First-principles data

monoclinic lutetium(III) oxide (space group #12)
functional: HSE
theoretical Eg^dir: 5.693 eV
expt.: Lu2O3 (Ia-3): band gap 5.5 eV (optical edge)

I4 Ra1(100) surface (space group #2), d_slab = 5.8 Å
functional: r²SCAN
theoretical Eg^dir: 2.234 eV

Ba2MgF6 (space group P-3m1), (10-10) surface, 9.9 Å film
functional: HSE
theoretical Eg^dir: 6.813 eV

MgCdSSe (space group Pmn21), (100) surface, 4.2 Å film
functional: BLYP
theoretical Eg^dir: 2.756 eV

Na2 O6 Te1 Ti1(11-20) surface (space group #148), d_slab = 5.4 Å
functional: HSE
theoretical Eg^dir: 4.226 eV

Al1 Cl6 Fr2 K1(110) surface (space group #225), d_slab = 11.2 Å
functional: N12-SX
theoretical Eg^dir: 5.165 eV

Al2 Ga3 N1 P4, (010) surface slab, ≈8-Å-thick layer with the outermost P substituted by Sb, indices in the ordered crystal's lattice basis
functional: SG4
theoretical Eg^dir: 1.040 eV

Cu2 Hf1 Se4 Tl2 (space group #12)
functional: HISS+SOC
theoretical Eg^dir: 1.360 eV

Br3 Ca1 Tl1 (space group #11), two-dimensional (2D) nanosheet, layer count 1
functional: HISS+SOC
theoretical Eg^dir: 4.792 eV
hole effective mass (harmonic mean over directions): 4.564 m₀

I1 La1 Pt1 (space group #164)
functional: vdW-DF-cx
theoretical Eg^dir: 1.114 eV

lanthanum orthovanadate(100) surface (space group #125), d_slab = 8.6 Å
functional: GGA-PBEsol
theoretical Eg^dir: 2.862 eV

B1 Ge1 Na1 O4 (space group #82)
functional: LAK
theoretical Eg^dir: 5.639 eV

Ba2SrCl6 (space group Immm), (110) surface, 8.2 Å film
functional: optB86b-vdW
theoretical Eg^dir: 5.106 eV

zinc fluorotitanate (space group #148)
functional: DFT-LDA
theoretical Eg^dir: 4.261 eV

Mg1 Te4 Zn3(11-20) surface (space group #156), d_slab = 10.8 Å
functional: HSE
theoretical Eg^dir: 2.860 eV
expt.: bulk Mg1 Te4 Zn3 (alloy, F-43m): band gap 2.4 eV (UV-vis-NIR transmittance)

Ba2CdSb2 (space group Cmc21), (100) surface, 4.9 Å film
functional: HSE
theoretical Eg^dir: 1.649 eV

Cd2 O1 Se1(110) surface (space group #122), d_slab = 5.9 Å
functional: HSE
theoretical Eg^dir: 2.078 eV

Cd4 S4 Se1 Sn1(11-20) surface (space group #160), d_slab = 5.8 Å
functional: HSE
remark: doubtful: the cell's symmetry or starting geometry may have kept it from a lower structure
theoretical Eg^dir: 0.319 eV

In2SeS (space group Pmn21)
functional: r²SCAN
theoretical Eg^dir: 1.880 eV

Cd1 Pb2 S3(001) surface (space group #71), d_slab = 18.2 Å
functional: HSE
theoretical Eg^dir: 1.518 eV

tin(II) selenide (space group #11), two-dimensional (2D) nanosheet, layer count 1
functional: GGA-PBEsol
remark: doubtful: the cells may differ in a second way, such as a distortion that only some of them made, so their differences needn't come from the stated change
theoretical Eg^dir: 0.855 eV
expt.: bulk SnSe (orthorhombic layered Pmcn, Pnma): smallest direct gap 1.05 eV (300 K, polarised white-light reflection/transmission)

Hg1 Te4 Zn3(010) surface (space group #8), d_slab = 6.5 Å
functional: HSE
theoretical Eg^dir: 2.165 eV

bismuth fluoride(0001) surface (space group #165), d_slab = 7.2 Å
functional: GGA-PBEsol
theoretical Eg^dir: 4.785 eV

N2 S1 Th2(11-20) surface (space group #164), d_slab = 4.0 Å
functional: r²SCAN
theoretical Eg^dir: 1.825 eV

K1 Te2 Y1 (space group #166)
functional: sX-LDA
theoretical Eg^dir: 2.665 eV

Cd1 I4 Mg1 (space group #10), two-dimensional (2D) nanosheet, layer count 1
functional: HSE06+D3
theoretical Eg^dir: 3.540 eV

Ag1 Ga1 Te3 Zn1(010) surface (space group #8), d_slab = 6.5 Å
functional: HSE
theoretical Eg^dir: 1.888 eV

CdI2-type hafnium disulphide, two-dimensional (2D) nanosheet, layer count 1
functional: PBE0@PBE
theoretical Eg^dir: 3.850 eV

Hf4 S5 Se5 Zr1 (space group #8)
functional: HSE06+D3
theoretical Eg^dir: 1.469 eV

Li2Nb2Se3S (space group P3m1), (11-20) surface, 5.2 Å film
functional: HISS
theoretical Eg^dir: 0.905 eV

S2 Sn1 Sr1(010) surface (space group #8), d_slab = 5.9 Å
functional: GW (G0W0 from PBE)
theoretical Eg^dir: 3.234 eV

Au1 La1 S2(001) surface (space group #51), d_slab = 11.5 Å
functional: GGA-PBEsol
theoretical Eg^dir: 0.644 eV